bct Sn [I4/mmm, no. 139] by LDA → bulk modulus B 58 GPa; vs experiment: bulk modulus = 56.65 GPa (body-centered tetragonal, high-pressure phase, extrapolated to zero pressure, diamond anvil XRD)
rock-salt InN [Fm-3m] by rev-vdW-DF2 → bulk modulus B 159 GPa; vs experiment: bulk modulus = 170 GPa
Sn₂GeSiO₈ [I4̄, no. 82] by MACE-MPA-0 (machine-learned potential) → bulk modulus B 191 GPa
AuIn [P4/mmm], started as P4/mmm by PBEsol → bulk modulus B 104 GPa
GeSc₂Te₄ [Cmme, no. 67] by PET-OMAD-S (machine-learned potential) → bulk modulus B 48 GPa
B2 YCu by PET-OMat-S (machine-learned potential) → bulk modulus B 70 GPa; vs experiment: bulk modulus = 70.5 GPa (single crystal, from single-crystal elastic constants)
Hg₂Cd₂S₃Se [P3m1, no. 156] by Stillinger-Weber (force field) → bulk modulus B 61 GPa
InGaSb2 [P3m1] by SevenNet-l3i5 (machine-learned potential) → bulk modulus B 35 GPa
Ta6HfC7 [Immm] by PET-OMAD-S (machine-learned potential) → bulk modulus B 296 GPa
ordered Mg₀.₇₅Hg₀.₂₅Se [Pm, no. 6] by PET-OMat-S+D3(BJ) (machine-learned potential) → bulk modulus B 49 GPa
CaSnPbCl₆ [P312, no. 149] by PBEsol → bulk modulus B 31 GPa
Sc2BiRuO6 [R3] by MACE-MPA-0 (machine-learned potential) → bulk modulus B 145 GPa
MoNbS₄ [P6̄m2, no. 187] by rVV10 → bulk modulus B 56 GPa
Bi₃Sb₅ [R3m, no. 160] by PBEsol → bulk modulus B 43 GPa
YSc2Ga2N5 [R-3m] by PET-MAD-S 1.6 (machine-learned potential) → bulk modulus B 203 GPa
MnCoPtNi [Pmmm] by SevenNet-l3i5 (machine-learned potential) → bulk modulus B 155 GPa